At the PBEsol level, Fe5PtPd3Ni (space group P4mm, no. 99) (biaxially strained by -1.5% in the (100) plane) shows a c-axis lattice parameter of 17.98 angstrom, a density ρ of 11.31 g cm⁻³, an average nearest-neighbor distance of 2.562 angstrom, a minimum first-shell distance around Pd of 2.605 angstrom, a distance from palladium to the furthest atom in its first coordination sphere of 2.672 angstrom and an εzz (z normal to the (100) plane) of 1.007 %.
According to HSE06+BSE, C6H12N2O4 (space group P-1, no. 2) has an electron–hole binding energy of the lowest direct excitonic state of 2.707 eV and an optical gap (lowest bright exciton) of 4.101 eV.
According to SG4, Ti4VIn3 (space group I4/mmm) (+2% uniaxial strain along [100]) has a volume per atom of 17.6 Å^3/atom.
According to PBEsol, HfMnRhGe (space group F-43m, no. 216) has a calculated VBM–CBM gap of 0.15 eV.
At the SevenNet-l3i5+D3(BJ) (machine-learned potential) level, InGaS3 (space group Cmc21, no. 36) shows a volume per atom of 22.2 Å^3/atom.
According to r2SCAN, Ba2PbTe3 (space group P-3m1, no. 164) (biaxially strained by +2% in the (0001) plane) (remark: doubtful: two programs disagree under PBEsol) has a hole effective mass mh* harmonically averaged over directions of 2.587 m_0.
At the r2SCAN level, WSi8 (space group I4/mmm, no. 139) shows a density of states within about 0.2 eV of the Fermi energy of 0.325 states/eV per atom.
According to r²SCAN+D3(BJ), PtSSe (space group R-3m, no. 166) (R-3m-type order, 38% pairs of dissimilar atoms) has an energy difference ΔE with respect to the R-3m arrangement having 25% dissimilar-atom pairs of 3.586 meV/atom.
According to AM05, Mo4Pd3Pt (space group Fmm2, no. 42) (remark: doubtful: it includes the strain energy of another functional's geometry) has a formation enthalpy of -0.12 eV atom⁻¹.
According to SevenNet-l3i5 (machine-learned potential), L12 AgCu3 (space group Pm-3m, no. 221) has a formation enthalpy of 0.08 eV atom⁻¹.
At the PBEsol level, MgPbHg2Te4 (space group I-42m) (remark: doubtful: the gap is so narrow that the bands may be inverted) shows a conduction-band effective mass of 0.19 m_0.
At the rigid-ion Morse (force field) level, SnGeO4 (space group I41/amd) shows an isotropic shear modulus μ (Hill approximation) of 58.93 GPa, an aggregate Young's modulus Y (VRH) of 160.8 GPa, a C11 of 293.8 GPa, a C12 of 214.1 GPa, a C13 of 124.3 GPa and a C33 of 281.3 GPa.
At the PBEsol level, Cd4SnSe2Te3 (space group R-3m) (on the lattice of Pb4SnSe2Te3) (remark: doubtful) shows a density of states within about 0.2 eV of the Fermi energy of 0.320 states/eV per atom.
At the r²SCAN+D3(BJ) level, HSbSe2 (space group C2/m, no. 12) shows a photon energy at which the absorption coefficient reaches 10 μm⁻¹ of 2.163 eV, a reflectance R at λ = 589 nm of 37.29 %, an index of refraction at 589 nm of 4.090, an extinction coefficient k at 589 nm of 0.422, an index of refraction at 193 nm of 0.923 and an extinction coefficient k at 193 nm of 1.868.
At the PBEsol level, Li8Cu (space group I4/mmm, no. 139) (biaxially strained by -2% in the (100) plane) shows a density of states within about 0.2 eV of the Fermi energy of 0.447 states/eV per atom, a total energy per atom referenced to zero strain of 1.769 meV/atom and a ⟨σ∥⟩ (tension positive) of -0.585 GPa.
At the PBEsol level, Ni3O2 (space group Cmcm, no. 63) shows a magnetic moment per atom of 0.44 μB per atom.
At the SCAN+rVV10 level, CsRb2CoO4 (space group I-4m2, no. 119) shows a hole effective mass mh* harmonically averaged over directions of 2.272 m_0 and a maximum local spin moment of 1.994 μ_B.
According to r2SCAN, FeIr4In3 (space group P4/mmm, no. 123) (in the unit cell of FeIr4Al3) has a C44 of 211.2 GPa and a maximum local spin moment of 3.301 μ_B.
According to r²SCAN+rVV10, HfN (space group P63/mmc) (remark: doubtful) has an average vF of 5.123 10⁵ m/s.
At the PBEsol level, La2TiZnAs2O2 (space group P-4m2, no. 115) (uniaxially strained by -0.75% along [100]) shows a volume per atom of 18.5 Å^3/atom.
According to TASK, AuScO2 (space group R-3m, no. 166) has a calculated direct band gap of 2.960 eV.
According to HISS, Cr3Au5 (space group Cmmm, no. 65) (at a pressure of 6 GPa) (remark: not the ground state) has a calculated VBM–CBM gap of 0.00 eV.
At the PBEsol level, CsSrCO3F (space group P-6m2, no. 187) (biaxially strained by -1% in the (11-20) plane) shows a conduction-band effective mass of 0.51 m_0.
At the GFN1-xTB (tight binding) level, Pb3HgTe4 (space group P4/mmm, no. 123) (at a pressure of 8 GPa) shows a volume per atom of 27.3 Å^3/atom.
According to PET-OMAD-S (machine-learned potential), Ti3Co2Au3 (space group P-62m, no. 189) (at a pressure of 2 GPa) has a volume per atom of 14.4 Å^3/atom.
At the LDA level, HfIrSb (space group P4/nmm) (remark: doubtful: it includes the strain energy of another functional's geometry) shows an energy relative to the ordered F-43m structure of 333.1 meV/atom.
According to EAM (force field), FePt6Pd (space group Pmm2, no. 25) has a K0 of 243 GPa.
According to PBEsol+SOC, NpRh2Ge2 (space group I4/mmm) (+3% uniaxial strain along [001]) has a magnetic moment per atom of 0.72 μB per atom.
According to HSE06, CuPbF6 (space group P-3, no. 147) (remark: doubtful) has a magnetic moment per atom of 0.04 μB per atom.
At the MEAM (force field) level, WNi8 (space group I4/mmm) (-1.2% uniaxial strain along [100]) shows a volume per atom of 11.3 Å^3/atom.
At the PBEsol level, half-Heusler NiMnSb (space group F-43m, no. 216) (biaxially strained by +2.25% in the (001) plane) shows a volume per atom of 16.8 Å^3/atom. Experiment gives unstrained NiMnSb (F-43m) a volume of 17.23 Å³/atom (diffraction).
At the PBEsol level, FeIr4Ni4 (space group I4/mmm, no. 139) (in the unit cell of FeCo4Ni4) shows a magnetic moment per atom of 0.31 μB per atom.